{"compound": "FePb3SeTe3", "space_group": "R3m, rhombohedral", "method": "GGA-PBEsol", "remark": "not the ground state", "net magnetic moment μ [μ_B/atom]": 0.49}
{"compound": "Mg3Nd", "space_group": "Fm-3m", "method": "PBEsol+U", "remark": "doubtful: the run may have ended in a false, metastable or unconverged electronic or spin state", "net magnetic moment μ [μ_B/atom]": 1.02}
{"compound": "RuNi7", "space_group": "Fm-3m, cubic", "method": "LAK", "net magnetic moment μ [μ_B/atom]": 0.95}
{"compound": "Ag2Fe2SeTe3", "space_group": "C2", "method": "HSE06", "remark": "not the ground state", "net magnetic moment μ [μ_B/atom]": 1.08}
{"compound": "Re2MoS5Te", "space_group": "P3m1, trigonal", "method": "r²SCAN+D3(BJ)", "net magnetic moment μ [μ_B/atom]": 0.11}
{"compound": "MnNiCu2", "space_group": "I4/mmm", "system": "on the lattice of MnPtCu2", "method": "LDA", "net magnetic moment μ [μ_B/atom]": 1.06}
{"compound": "quaternary Heusler MnCoNiAl", "method": "r²SCAN+rVV10", "net magnetic moment μ [μ_B/atom]": 1.25, "experiment": "MnCoNiAl (alloy, Pm-3m): saturation moment per atom 1.175 μB (5 K, magnetisation isotherm to 50 kOe)"}
{"compound": "HfV2O4", "space_group": "I41/amd, tetragonal", "method": "GGA-PBEsol", "net magnetic moment μ [μ_B/atom]": 0.00}
{"compound": "Cu3Au-type MnPt3", "method": "SCAN", "net magnetic moment μ [μ_B/atom]": 1.14, "experiment": "saturation moment per atom 1.01 μB"}
{"compound": "CrWPt10", "space_group": "I4/mmm", "method": "r²SCAN+rVV10", "remark": "doubtful", "net magnetic moment μ [μ_B/atom]": 0.24}
{"compound": "MnFe2Ni3", "space_group": "P2/m, monoclinic", "method": "GGA-PBEsol", "net magnetic moment μ [μ_B/atom]": 1.45}
{"compound": "Au2MnZrSe4", "space_group": "Fmm2, orthorhombic", "method": "optPBE-vdW", "net magnetic moment μ [μ_B/atom]": 0.00}
{"compound": "MnAuGa", "space_group": "P63/mmc, hexagonal", "method": "MS-PBEl", "net magnetic moment μ [μ_B/atom]": 1.27}
{"compound": "CdHg2MnS4", "space_group": "Cm", "method": "TASK", "remark": "not the ground state", "net magnetic moment μ [μ_B/atom]": 0.63}
{"compound": "LiMnBr4", "space_group": "I-4, tetragonal", "method": "HSE06", "net magnetic moment μ [μ_B/atom]": 0.00}
{"compound": "RbFeSe2", "space_group": "C2/c, monoclinic", "system": "+0.8% (010) biaxial strain", "method": "HSE06", "net magnetic moment μ [μ_B/atom]": 0.00}
{"compound": "MnFe2Ni", "space_group": "R-3m, rhombohedral", "method": "r²SCAN", "net magnetic moment μ [μ_B/atom]": 2.48}
{"compound": "BaEu4Li", "space_group": "P4/mmm, tetragonal", "method": "r²SCAN", "net magnetic moment μ [μ_B/atom]": 5.33}
{"compound": "B35 FeGe", "method": "HSE06", "net magnetic moment μ [μ_B/atom]": 1.35, "experiment": "FeGe (cubic B20, P213): saturation moment per atom 0.5 μB"}
{"compound": "ordered CdMnSe0.5Te1.5", "space_group": "P3m1, trigonal", "system": "at the lattice parameters of Cd2Zn2SeTe3", "method": "LDA", "net magnetic moment μ [μ_B/atom]": 1.24}
{"compound": "BaSrCrTaO6", "space_group": "F-43m, cubic", "method": "mTASK", "remark": "not the ground state", "net magnetic moment μ [μ_B/atom]": 0.30}
{"compound": "GdTi2Mn3", "space_group": "P4/mmm", "method": "PBEsol+U", "remark": "not the ground state", "net magnetic moment μ [μ_B/atom]": 1.78}
{"compound": "Rb2NiBr5", "space_group": "I4mm", "method": "LDA", "net magnetic moment μ [μ_B/atom]": 0.12}
{"compound": "PuCl3", "space_group": "P63/m, hexagonal", "system": "+4.5% biaxial (0001) strain at constant perpendicular cell length", "method": "r²SCAN", "net magnetic moment μ [μ_B/atom]": 1.25}